DFT results

PBE predicts that Sc₄FeCo₃Rh₄ (space group P2/m) has a V/N of 15.2 Å3/atom.

r2SCAN predicts that the P_Te defect in Li₃SbTe₄ (space group P-43m) (1 in 16) has a total spin moment ms of the cell of 1 μB and a largest single-site spin moment (m_max) of 0.293 μB.

PET-OMat-S (machine-learned potential) gives the (100) surface of SnPb₂Se₂Te (space group Immm) (6.5 Å film) a surface formation energy of 0.43 J/m2.

LAK predicts that CdHgSb2S4Cl2 (space group Pmn21) has an average electron effective mass of 0.43 m0.

r2SCAN gives the (010) surface of Y₂GaAlN₄ (space group Cm) (7.0 Å film) a calculated E_gap of 1.93 eV.

CHGNet 0.3.0 (machine-learned potential) gives NbCrP (space group Pnma) (remark: doubtful: it relaxed to a cell whose proportions differ from the given one's by over 8%) a V/N of 13.7 Å3/atom.

HSE06@PBE gives the (010) surface of HfZrO4 (space group P21/m) (3.6 Å film) a valence band maximum below the vacuum level of 7.26 eV.

r²SCAN+rVV10 predicts that the C_N defect in AlBNP (space group P-6m2) (1 in 12) has a total spin moment ms of the cell of 1 μB and a largest single-site spin moment (m_max) of 0.333 μB.

EAM (force field) gives the (110) surface of FeCo₄ (space group I4/mmm) (3.5 Å film) a surface formation energy of 2.04 J/m2.

r2SCAN predicts that NiIr₃Ge₂Si₂ (space group Fmm2) has a V/N of 13.8 Å3/atom.

PET-MAD-S 1.6 (machine-learned potential) gives Sb substituting for Te in Zn2SeTe (space group P-4m2) (1 in 8) a ΔE_sub of 1.48 eV.

SevenNet-0+D3(BJ) (machine-learned potential) gives a sheet of InGaS₂ (space group P6₃mc) (4 layers) a cleavage energy Ecl of 0.29 J/m2.

PBE gives the (110) surface of NaAgO (space group F-43m) (8.1 Å film) a surface formation energy of 0.14 J/m2.

SevenNet-l3i5 (machine-learned potential) predicts that the (100) surface of FeB-type hafnium monosilicide (13.7 Å film) has a surface formation energy of 2.25 J/m2.

PBE0 gives NbVMoO₈ (space group Cm) a calculated largest gap near EF of 2.923 eV and a calculated HOMO-LUMO energy gap ΔEHL of 2.923 eV.

MACE-MPA-0 (machine-learned potential) gives TiP-type HfAs (space group P6₃/mmc) an enthalpy of formation of -0.99 eV atom⁻¹.

PBE predicts that the (11-20) surface of InBPSb (space group P3m1) (7.9 Å film) has a calculated E_gap of 0.79 eV.

LDA gives the In_Cd defect (next to 1 Se and 3 Te) in Cd₂SeTe (space group R3m) (1 in 14) a calculated HOMO-LUMO energy gap ΔEHL of 0.000 eV.

PBEsol gives the (10-10) surface of Nb₂CN (space group P-3m1) (7.8 Å film) an average nearest-neighbor distance of 2.141 Å, a separation of the film's two opposite outermost atomic planes of 6.450 Å and a closest atom–atom distance of 2.103 Å.

PET-OMat-S (machine-learned potential) predicts that the neutral V_N defect (next to 4 Hf and 2 Ti) in HfTi₂N₃ (space group I4/mmm) (30-atom cell, from the pure elements) has a formation enthalpy of 3.46 eV.

MACE-MPA-0 (machine-learned potential) predicts that a neutral N vacancy (site 3 of 4) in α-Si3N4 (space group P31c) (28-atom cell, N-rich) has a formation enthalpy of 4.78 eV.

PBEsol predicts that the (0001) surface of Cu₃Sn (space group P6₃/mmc) (4.3 Å film) (remark: doubtful: it includes the strain energy of another functional's geometry) has a surface formation energy of 1.19 J/m2.

PBE0@PBE gives a sheet of In₃GaTe₂Se₂ (space group Cm) (2 layers) (remark: doubtful) a valence band maximum below the vacuum level of 5.92 eV.

PBEsol gives In₅Al₃P₂Sb₆ (space group Pm) a V/N of 29.9 Å3/atom.

PBEsol predicts that SnSi2Ge3 (space group I-4m2) has a GH of 46.00 GPa, a polycrystalline Young's modulus (Hill) of 113.4 GPa, a c11 of 139.6 GPa, a c12 of 24.03 GPa and a c13 of 47.76 GPa.

PBEsol gives the neutral Ni_Sb defect (4-fold site) in SrTiNi₂Sb₂ (space group R3m) (24-atom cell, from the pure elements) a formation enthalpy of 3.01 eV.

LDA gives ZrNCl (space group R-3m) an average electron effective mass of 0.87 m0.

In the lab, BaSnO3 (Pm-3m) shows a shear modulus of 99.9 GPa (ceramic, 298 K, 95% dense), a Young's modulus of 244 GPa (powder, ultrasonic pulse-echo) and a Poisson's ratio of 0.221 (polycrystal, 95% dense, ultrasonic pulse-echo). MACE-MPA-0 (machine-learned potential) predicts that perovskite barium stannate has a GH of 82.99 GPa, a polycrystalline Young's modulus (Hill) of 206.1 GPa, a c11 of 246.6 GPa, a c12 of 76.02 GPa, a c44 of 81.50 GPa and a Poisson's ratio (Voigt–Reuss–Hill average) of 0.241.

PBE+D3(BJ) gives a sheet of Sn₂S₃Se (space group Pm) (4 layers) a cleavage energy Ecl of 0.33 J/m2.

r2SCAN gives the (001) surface of AuIn₂Sb₂ (space group P2/c) (5.7 Å film) (remark: doubtful: it includes the strain energy of another functional's geometry) a surface formation energy of 0.27 J/m2.

vdW-DF2 gives MgPb (space group C2/m) an average DOS within approximately ±0.2 eV of the Fermi level of 0.424 states/eV per atom and an avg. Fermi velocity vF of 9.430 10⁵ m/s.

PBEsol+D3 gives the neutral V_O defect in Ba₂BiSbO₄Cl₂ (space group Amm2) (30-atom cell, from the pure elements) (remark: doubtful: it includes the strain energy of another functional's geometry) a formation enthalpy of 3.81 eV.